Computed values

GaSiO3 (P-31m) / hybrid DFT (HSE06) / calculated band gap Eg 5.44 eV
GeSeSn4Te4 (R3m) / hybrid DFT (HSE06) / calculated band gap Eg 0.35 eV
alumotantite (aluminium tantalate) / an optimally tuned hybrid with spin-orbit coupling / calculated band gap Eg 5.71 eV
chalcopyrite zinc silicon arsenide / hybrid DFT (HSE06) / calculated band gap Eg 1.77 eV; vs expt.: band gap 1.7 eV (chalcopyrite, 300 K, direct)
cesium fluorosulfate (P21/c) / an optimally tuned hybrid with spin-orbit coupling / calculated band gap Eg 10.50 eV
Be2Ge2P3Sb (C2) / hybrid DFT (HSE06) / calculated band gap Eg 1.07 eV
Fe5Ni6Ge (Immm) / DFT (r2SCAN) / calculated band gap Eg 0.00 eV
monoclinic cobalt monogermanide (C2/m) / DFT (r2SCAN) / calculated band gap Eg 0.00 eV; vs expt.: CoGe (P213): band gap 0 eV (metallic, no gap)
Pa3Al (Pm-3m) / DFT (r2SCAN) / calculated band gap Eg 0.00 eV
wurtzstannite copper cadmium germanium sulfide / DD-r2SCANH with spin-orbit coupling / calculated band gap Eg 1.73 eV; vs expt.: band gap 2.05 eV (orthorhombic)
O8SnTi3 (P2) / hybrid DFT (HSE06) / calculated band gap Eg 4.01 eV
magnesium cyanamide (R-3m) / an optimally tuned hybrid / calculated band gap Eg 6.55 eV
rosiaite-type lead metaantimonate / hybrid DFT (HSE06) / calculated band gap Eg 3.34 eV; vs expt.: band gap 3.54 eV (powder, UV-vis diffuse reflectance)
OScY3 (Pm-3m) / DFT (r2SCAN) / calculated band gap Eg 0.00 eV
Co2NbTm2 (Immm) / DFT (r2SCAN) (remark: 4f levels left out) / calculated band gap Eg 0.00 eV
V3GaC (Pnma) / DFT (r2SCAN) / calculated band gap Eg 0.00 eV
CdSe4Zn3 (P-43m) / hybrid DFT (HSE06) / calculated band gap Eg 2.10 eV; vs expt.: CdSe4Zn3 (alloy, F-43m): band gap 2.46 eV (film, 15 K, photoluminescence)
double perovskite Gd2O6TiZn / hybrid DFT (HSE06) / calculated band gap Eg 4.80 eV; vs expt.: band gap 3.8 eV (powder, diffuse reflectance)
GeSi7 (R3m) / hybrid DFT (HSE06) / calculated band gap Eg 1.08 eV
Nb3B4 (Immm) / DFT (r2SCAN) / calculated band gap Eg 0.00 eV; vs expt.: band gap 0 eV (metallic, no gap)
Tl3In5Se8 (P422) / hybrid DFT (HSE06) / calculated band gap Eg 0.98 eV
SSe4Zn5 (R3m) / DFT (r2SCAN) / calculated band gap Eg 1.89 eV; vs expt.: ZnS0.2Se0.8 (P63mc): band gap 2.84 eV (nanostructure, UV-vis absorption edge)
rhombohedral lanthanum tungsten nitride / hybrid DFT (HSE06) / calculated band gap Eg 2.03 eV; vs expt.: band gap 1.2 eV (powder)
Mg2O3Zn (P-3m1) / hybrid DFT (HSE06) / calculated band gap Eg 4.99 eV
ZrNi2Si3 (I4/mmm) / DFT (r2SCAN) / calculated band gap Eg 0.00 eV
O3Tl2Zr (P21/m) / hybrid DFT (HSE06) / calculated band gap Eg 2.80 eV
chalcopyrite silver aluminium telluride / DFT (r2SCAN) / calculated band gap Eg 1.69 eV; vs expt.: band gap 2.3 eV
AlO6Sc3 (R-3) / DFT (r2SCAN) / calculated band gap Eg 4.98 eV
O6Sc3Y (Ia-3) / DD-r2SCANH with spin-orbit coupling / calculated band gap Eg 6.44 eV
CuAu-I ordered As2GaIn / hybrid DFT (HSE06) / calculated band gap Eg 0.71 eV; vs expt.: Ga0.5In0.5As (alloy, F-43m): band gap 0.72 eV (polycrystal, 300 K, direct, n = 5e16 to 2.5e18 cm-3, photoconductivity)
CdMgS4Zn2 (I-42m) / hybrid DFT (HSE06) / calculated band gap Eg 3.21 eV
BiTe3Y (R3m) / hybrid DFT (HSE06) / calculated band gap Eg 1.45 eV